Computed values

compound & space group & system & functional & volume [Å³ per atom] & observed \\
\hline
ZnTe & F-43m & - & r2SCANh & 28.6 & volume 28.08 Å³/atom (diffraction) \\
cubic barium nickel tungstate & Fm-3m, No. 225 & - & r2SCAN & 13.2 & volume 13.11 Å³/atom (diffraction) \\
CeNi3-type YCo$_3$ & - & no spin & r2SCAN & 13.7 & YCo3 (R-3m): volume 14.77 Å³/atom (diffraction) \\
rhombohedral Zr$_5$As$_2$Te$_4$ & R-3m, No. 166 & - & r2SCAN+D4 & 24.6 & - \\
tetragonal Cd$_4$ZnTe$_5$ & I-4, No. 82 & - & HSE06 & 33.9 & - \\
tetragonal La$_2$SnO & P4/nmm, No. 129 & - & r2SCAN & 26.7 & - \\
BaPt3Si & P4mm & - & r2SCAN & 19.7 & - \\
trigonal Ca$_3$N & P-3m1, No. 164 & - & r2SCAN+rVV10 & 27.6 & - \\